Computed values

trigonal AgF3Li2 in P-3m1 (under an applied pressure of 6 GPa) was studied in LAK, where its conduction-band effective mass equals 1.18 m₀.

rhombohedral BePb3STe3 in R3m (constrained to the BeHg3Te3S lattice) was studied in LDA, where its N(E) within ~0.2 eV of EF equals 0.351 states/eV per atom.

tetragonal Nb5Ni in P4/mmm was studied in PET-OMat-S (machine-learned potential), where its volume per atom equals 17.1 Å3/atom. Experiment gives Nb5Ni (Fd-3m) a volume of 16.44 Å³/atom (diffraction).

hexagonal Al5Fe in P-62m (non-spin-polarized) was studied in r2SCAN, where its calculated bandgap energy equals 0.00 eV.